Crystal	Space group	Case	Functional	Remark	Result	experiment
CsLiHgTe$_2$	I-4m2, tetragonal	-	r2SCAN meta-GGA	-	a-axis lattice constant 4.664 Å; lattice parameter c 15.79 Å	-
(001) CaPtGa$_2$ surface	Cmcm, orthorhombic	d$_{slab}$ = 10.4 Å	HSE06 hybrid DFT	doubtful: it includes the strain energy of another functional's geometry	surface energy 1.12 J m⁻²	-
(101) WNi$_3$Zn$_2$ surface	P4/mmm, tetragonal	d$_{slab}$ = 7.7 Å	MS0	-	density of states within about 0.2 eV of the Fermi energy 0.606 states/eV per atom	-
Pt$_5$S$_3$Se$_5$Te$_2$	P3m1, trigonal	-	r2SCAN+rVV10	-	density of states within about 0.4 eV of the Fermi energy 0.231 states/eV per atom	-
MgCuZn2Se4	I-42m	(100) surface, 8.4 Å film	r2SCAN+D3(BJ)	-	electron work function 3.81 eV	-
MgNi$_2$AsO$_6$	R3, rhombohedral	-	r2SCAN meta-GGA	-	density of states within about 0.4 eV of the Fermi energy 0.224 states/eV per atom; DOS spin polarization near E$_F$ 99.67 %; largest local magnetic moment (spin contribution) 1.472 μ_B	-
CoNi	P-6m2, hexagonal	-	TASK	-	density of states within about 0.4 eV of the Fermi energy 0.883 states/eV per atom; DOS spin polarization near E$_F$ -74.04 %; largest local magnetic moment (spin contribution) 1.907 μ_B	CoNi (alloy, Fm-3m): ordered moment = 1.8 μB (for Co, neutron diffuse scattering)
Cs$_2$KRbTe$_2$Se$_4$	Cm, monoclinic	-	HSE06 hybrid DFT	-	energy of mixing ΔE$_{mix}$ (reference states: Cs$_2$KRbTe$_6$ and Cs$_2$KRbSe$_6$, both in space group Cm) -46.56 meV/atom	-
Y$_8$Cu$_5$AuZn$_2$	I4/mmm, tetragonal	-	DFT (PBEsol)	-	polycrystalline longitudinal sound velocity 4.352 km s⁻¹; transverse elastic wave velocity in the polycrystal 2.367 km s⁻¹; Debye temperature from elastic constants 285.8 K	-
(010) BiSO$_3$F surface	P2$_1$/m, monoclinic	d$_{slab}$ = 7.1 Å	HSE12+SOC	-	ionization energy 7.46 eV	-
La3RhAl3Sn2	P-62m	-	r2SCAN meta-GGA	-	a-axis lattice constant 7.530 Å; lattice parameter c 4.543 Å; mass density 6.237 g/cm^3; average nearest-neighbour interatomic distance 2.899 Å; shortest interatomic distance 2.763 Å	-
(100) RuCoNi surface	C2/m, monoclinic	d$_{slab}$ = 10.5 Å	r2SCAN meta-GGA	-	electron work function 4.54 eV	-
GeS$_2$	Fdd2, orthorhombic	vanadium replacing Ge (site 1 of 2), on 1 of 12 sublattice sites	DFT (PBEsol)	-	substitution energy -0.52 eV	-
1T-HfS2	P-3m1	sheet, 1 layer	r2SCAN+D3(BJ)	-	cleavage energy E$_{cl}$ 0.33 J m⁻²	-
HfSn$_2$S$_6$	P-31m, trigonal	2D sheet, 1 ML	HISS	-	E$_{vac}$ − E$_{CBM}$ 5.55 eV	-
(110) La$_4$PdAg$_3$ surface	P4/mmm, tetragonal	d$_{slab}$ = 13.2 Å	r2SCAN meta-GGA	-	surface energy 0.79 J m⁻²	-
In$_3$Ga$_3$As$_5$Sb	Pmm2, orthorhombic	Zn$_{In}$ (next to 4 As), on 1 of 6 sublattice sites	DFT-LDA	-	calculated occupied-unoccupied gap 0.000 eV	-
In$_2$Ga$_2$S$_3$Se$_3$	C2, monoclinic	-	r2SCAN meta-GGA	doubtful: it includes the strain energy of another functional's geometry	ΔE$_f$ -0.62 eV per atom	-
Hf$_6$Si$_2$P	P-62m, hexagonal	-	PET-OMat-S (machine-learned potential)	without LO-TO splitting	highest optical phonon frequency at Γ 386 cm-1	-
Sb$_2$Se$_3$	-	2D sheet	r2SCAN+D4	-	E$_{vac}$ − E$_{CBM}$ 4.28 eV	-
(10-10) Cu$_3$Sn$_2$Bi surface	P6$_3$/mmc, hexagonal	d$_{slab}$ = 3.6 Å	HISS	doubtful: the k-mesh, or the interpolation on it, may be too coarse	electron work function 4.50 eV	-
Pb$_2$Ti$_3$O$_8$	P-1, triclinic	Ga$_{Pb}$, on 1 of 4 sublattice sites	r2SCAN+rVV10	-	total magnetic moment per cell 1 μ_B; largest local magnetic moment (spin contribution) 0.359 μ_B	-
(10-11) Ca$_4$Pt$_3$ surface	R-3m, rhombohedral	d$_{slab}$ = 4.1 Å	DFT (PBEsol)	-	electron work function 2.24 eV	-
Na$_4$TiO$_4$	P-1, triclinic	neutral V$_{O}$ (site 4 of 4), cell size N$_{atoms}$ = 36	DFT-LDA	-	calculated width of the largest electronic gap close to E$_F$ 2.209 eV; calculated occupied-unoccupied gap 1.239 eV	-